formula	space group	case	measured	method	remark	result
Sn3Si5	Pm	-	-	HSE06	-	calculated widest band gap in the vicinity of the Fermi level 0.755 eV; calculated E_LUMO − E_HOMO 0.755 eV
chalcopyrite zinc germanium nitride	-	neutral point defect V_N, 32-atom simulation cell	undoped ZnGeN2 (Pna21): band gap 3.4 eV (direct)	HSE06	-	calculated widest band gap in the vicinity of the Fermi level 2.106 eV; calculated E_LUMO − E_HOMO 0.000 eV
CdHgTe2	-	point defect Ga_Hg in a sheet, substitution level 1/8	-	HSE06	-	calculated widest band gap in the vicinity of the Fermi level 1.160 eV; calculated E_LUMO − E_HOMO 0.000 eV
Ga2AsSb	Pmn2_1, no. 31	point defect Zn_Ga (next to 1 As and 3 Sb), substitution level 1/16	undoped GaAs0.5Sb0.5 (alloy, F-43m): band gap 0.81 eV	r2SCAN+D4	-	calculated widest band gap in the vicinity of the Fermi level 0.348 eV; calculated E_LUMO − E_HOMO 0.000 eV
CsInF3	R-3	neutral He interstitial, 30-atom cell	-	B3LYP	-	calculated widest band gap in the vicinity of the Fermi level 4.525 eV; calculated E_LUMO − E_HOMO 4.525 eV
CaBi2SnO6	R3, no. 146	neutral point defect He_i, 40-atom simulation cell	-	HSE06	-	calculated widest band gap in the vicinity of the Fermi level 4.319 eV; calculated E_LUMO − E_HOMO 4.319 eV
β-zinc diphosphide	-	point defect Pd_P (site 4 of 4), doped with 3.12% palladium	undoped ZnP2 (beta, monoclinic, P21/c): band gap 1.6 eV (exciton optical spectroscopy)	r²SCAN	-	calculated widest band gap in the vicinity of the Fermi level 0.465 eV; calculated E_LUMO − E_HOMO 0.000 eV
potassium tin tribromide	Cmcm, no. 63	neutral point defect Br_i, 30-atom simulation cell	-	OFR2	-	calculated widest band gap in the vicinity of the Fermi level 1.952 eV; calculated E_LUMO − E_HOMO 0.000 eV
InAl3P4	Cm, no. 8	point defect Mg_Al (site 3 of 3), substitution level 1/18	-	HSE06	-	calculated widest band gap in the vicinity of the Fermi level 2.345 eV; calculated E_LUMO − E_HOMO 0.000 eV
ScSbO4	C2/c	neutral Sc vacancy, 24-atom cell	-	HSE06	-	calculated widest band gap in the vicinity of the Fermi level 1.585 eV; calculated E_LUMO − E_HOMO 0.193 eV; net spin magnetic moment per cell 3 Bohr magnetons; maximum atom-resolved spin moment 0.724 Bohr magnetons
zinc-blende boron arsenide	-	point defect Hg_B, substitution level 1/16	undoped BAs (zincblende, F-43m): band gap 1.82 eV	HSE06	-	calculated widest band gap in the vicinity of the Fermi level 1.342 eV; calculated E_LUMO − E_HOMO 0.000 eV
rubidium tin trichloride	R-3, no. 148	point defect Tl_Sn, doped with 25% thallium	-	optB88-vdW	-	calculated widest band gap in the vicinity of the Fermi level 2.145 eV; calculated E_LUMO − E_HOMO 0.118 eV
Pb7S3SeTe3	Cm	neutral Pb vacancy (site 6 of 7), 42-atom cell	-	HSE06	-	calculated widest band gap in the vicinity of the Fermi level 1.046 eV; calculated E_LUMO − E_HOMO 0.000 eV
Hg5O4Br2	Ibam, no. 72	-	-	mBEEF	-	calculated widest band gap in the vicinity of the Fermi level 0.362 eV; calculated E_LUMO − E_HOMO 0.362 eV
pyrite-type ruthenium disulfide	-	point defect Cl_S, substitution level 1/16	undoped RuS2 (laurite, Pa-3): band gap 1.4 eV (approximate value)	HSE06	-	calculated widest band gap in the vicinity of the Fermi level 0.359 eV; calculated E_LUMO − E_HOMO 0.359 eV; maximum atom-resolved spin moment 0.365 Bohr magnetons
Ca6GeO8	Fm-3m, no. 225	neutral point defect V_O (6-fold site), 30-atom simulation cell	-	B3PW91	-	calculated widest band gap in the vicinity of the Fermi level 3.063 eV; calculated E_LUMO − E_HOMO 1.355 eV
Ge2SSe	P3m1, no. 156	neutral point defect S_Se (site 1 of 3), 48-atom simulation cell	undoped Ge2SSe (alloy, Pnma): band gap 1.28 eV (optical absorption)	HISS	-	calculated widest band gap in the vicinity of the Fermi level 0.499 eV; calculated E_LUMO − E_HOMO 0.499 eV
MgCu2SiS3Se	Cm, no. 8	-	-	B3LYP	-	calculated widest band gap in the vicinity of the Fermi level 2.837 eV; calculated E_LUMO − E_HOMO 2.837 eV
CsAgSe4	P212121	neutral Se vacancy (next to 1 Ag and 1 Se), 24-atom cell	undoped CsAgSe4 (P212121): band gap 1.63 eV (optical diffuse reflectance)	GGA-PBEsol	-	calculated widest band gap in the vicinity of the Fermi level 0.674 eV; calculated E_LUMO − E_HOMO 0.674 eV
HfZr3S7Se	P3m1	-	-	LDA	-	calculated widest band gap in the vicinity of the Fermi level 0.290 eV; calculated E_LUMO − E_HOMO 0.290 eV
iridium pernitride	P2_1/c, no. 14	-	-	evGW@r2SCAN	-	calculated widest band gap in the vicinity of the Fermi level 1.037 eV; calculated E_LUMO − E_HOMO 1.037 eV
yttrium(III) selenide	C2/m, no. 12	neutral point defect V_Y (site 3 of 3), 30-atom simulation cell	-	r2SCAN+D3(BJ)-ATM	-	calculated widest band gap in the vicinity of the Fermi level 1.062 eV; calculated E_LUMO − E_HOMO 0.471 eV
Mg3Cd3Se4Te2	P3m1	Bi substituting for Te (next to 4 Cd), 1 in 8	-	DD-r2SCANH	-	calculated widest band gap in the vicinity of the Fermi level 0.619 eV; calculated E_LUMO − E_HOMO 0.000 eV
scandium oxyfluoride	Pnma, no. 62	-	-	r2SCAN0	-	calculated widest band gap in the vicinity of the Fermi level 8.066 eV; calculated E_LUMO − E_HOMO 8.066 eV
strontium stannate	R-3c, no. 167	point defect Si_Sn, substitution level 1/8	undoped SrSnO3 (perovskite, Pnma): optical gap 4.06 eV	r²SCAN	-	calculated widest band gap in the vicinity of the Fermi level 2.435 eV; calculated E_LUMO − E_HOMO 2.435 eV
tungsten trioxide	P-42_1m, no. 113	point defect Al_W, substitution level 1/8	undoped WO3 (P21/c): band gap 2.8 eV (approximate)	LDA	-	calculated widest band gap in the vicinity of the Fermi level 1.039 eV; calculated E_LUMO − E_HOMO 0.112 eV
trigonal GST-147	-	point defect Co_Ge, substitution level 1/4	GeSb4Te7 (amorphous): optical gap 0.5 eV (film, optical transmission)	HSE06	doubtful: the moment doesn't fit the electron count, so bands are partly filled on this k-mesh	calculated widest band gap in the vicinity of the Fermi level 0.468 eV; calculated E_LUMO − E_HOMO 0.000 eV; net spin magnetic moment per cell 2.5 Bohr magnetons; maximum atom-resolved spin moment 1.837 Bohr magnetons
GaAl7P8	P3m1, no. 156	-	-	r²SCAN	-	calculated widest band gap in the vicinity of the Fermi level 2.063 eV; calculated E_LUMO − E_HOMO 2.063 eV
Y6Sc4Al2PN11	P1, no. 1	-	-	HSE06	-	calculated widest band gap in the vicinity of the Fermi level 1.224 eV; calculated E_LUMO − E_HOMO 1.224 eV
InRhF6	R-3	Ir substituting for Rh, 1 in 4	-	B1WC	-	calculated widest band gap in the vicinity of the Fermi level 2.705 eV; calculated E_LUMO − E_HOMO 2.705 eV
ScSi2TaO8	I-4, no. 82	point defect Al_Sc, substitution level 1/4	-	r²SCAN	-	calculated widest band gap in the vicinity of the Fermi level 4.101 eV; calculated E_LUMO − E_HOMO 4.101 eV
BaAgAuS2	C2/m	Cu substituting for Au, 1 in 6	-	r²SCAN	-	calculated widest band gap in the vicinity of the Fermi level 1.222 eV; calculated E_LUMO − E_HOMO 1.222 eV